formula & space group & system & theory & calculated E$_{gap}$ [eV] & lab value \\
\hline
C8H5ClN4 & P-1 & at 3 GPa & rVV10 & 2.27 & - \\
C$_{6}$Br$_{3}$I$_{3}$ & C2/c & - & rev-vdW-DF2 & 1.13 & - \\
Si$_{2}$SSe$_{3}$ & Cm & - & r²SCAN+D3(BJ) & 2.30 & - \\
Ba3Mg6Pt3Ag2Au & Fmm2 & -1.5% biaxial strain in the (010) plane & HSE12s & 0.00 & - \\
15R-SiC & R3m & -0.8% uniaxial strain along [1-100] & mBJ & 2.80 & unstrained SiC (15R, R3m): band gap = 3.02 eV \\
Fr2AsOF5 & I4mm & -0.8% uniaxial strain along [110] & r²SCAN+D4 & 4.00 & - \\
BaLiNiF6 & C2 & - & HSE06 & 3.05 & - \\
In$_{5}$Al$_{2}$N$_{3}$Sb$_{4}$ & R3m & - & MS1 & 0.00 & - \\
2H-ScCuO$_{2}$ & - & +1.5% [11$\bar{2}$0]/[1$\bar{1}$00] shear strain & HSE06 & 3.69 & unstrained ScCuO2 (phase not stated): optical gap = 3.3 eV \\
ZnSeO$_{4}$ & I4$_{1}$/a & under uniaxial strain of +0.75% in the [100] direction & rev-vdW-DF2 & 1.99 & - \\
Nb$_{3}$Pt$_{2}$ & P6$_{3}$/mmc & - & HSE06 & 0.00 & - \\
scheelite-type CaMoO4 & I41/a & - & GW (G0W0@PBE) & 5.60 & band gap = 4.5 eV (tetragonal scheelite, single crystal, optical absorption) \\